Computed values

Experimentally, unstrained AlH3 (Pnnm) has a volume of 9.52 Å³/atom (293 K, diffraction). r²SCAN predicts that alpha-alane (AlH3) (-1.5% biaxial strain in the (10-10) plane) has a cell volume per atom of 8.1 Å³ per atom.

rigid-ion Morse (force field) gives ordered BaZr0.5Ti0.5O3 in Pmm2 (at 3 GPa) (remark: doubtful) a cell volume per atom of 13.6 Å³ per atom.

PET-OMat-S (machine-learned potential) predicts that TiMo2 in I4/mmm has a cell volume per atom of 15.8 Å³ per atom.

In experiments on unstrained AuAl2 (Fm-3m), the volume is 18.00 Å³/atom (diffraction). EAM (force field) predicts that fluorite-type AuAl2 (+1.6% uniaxial strain along [001]) has a cell volume per atom of 19.8 Å³ per atom.

LDA predicts that In2NP in P3m1 has a cell volume per atom of 19.9 Å³ per atom.

When SiO2 (P3221) is measured, the volume is 12.55 Å³/atom (diffraction). PET-MAD-S 1.6 (machine-learned potential) gives α-quartz SiO2 a cell volume per atom of 12.6 Å³ per atom.

PET-OMat-S (machine-learned potential) predicts that Mn3Fe3Sn2 in P-6m2 has a cell volume per atom of 14.2 Å³ per atom.

Measurements on NaBiO3 (R-3) find a volume of 14.30 Å³/atom (diffraction). PBE predicts that NaBiO3 in R3c has a cell volume per atom of 13.9 Å³ per atom.

SevenNet-l3i5 (machine-learned potential) gives ordered Ga1.5In0.5O3 in Cm (at 7.5 GPa) a cell volume per atom of 11.3 Å³ per atom.

r²SCAN predicts that NaZn2Ge2 in I4/mmm has a cell volume per atom of 18.8 Å³ per atom.

SevenNet-l3i5 (machine-learned potential) predicts that Li2PbNb2O7 in I4/mmm has a cell volume per atom of 12.4 Å³ per atom.

PBEsol predicts that ordered Zr0.5Hf0.5S2 in R-3m has a cell volume per atom of 18.3 Å³ per atom.

MACE-MPA-0 (machine-learned potential) predicts that Zr3MoC4 in C2/m (+3% uniaxial strain along [001]) has a cell volume per atom of 12.5 Å³ per atom.

PBEsol gives Zr3NiSi4 in Pm a cell volume per atom of 16.2 Å³ per atom.

GFN1-xTB (tight binding) predicts that ordered Sn0.5Si1.5GeC in Cm has a cell volume per atom of 16.0 Å³ per atom.

EAM (force field) gives FePtNi2 in Pmm2 (+0.75% uniaxial strain along [100]) a cell volume per atom of 11.8 Å³ per atom.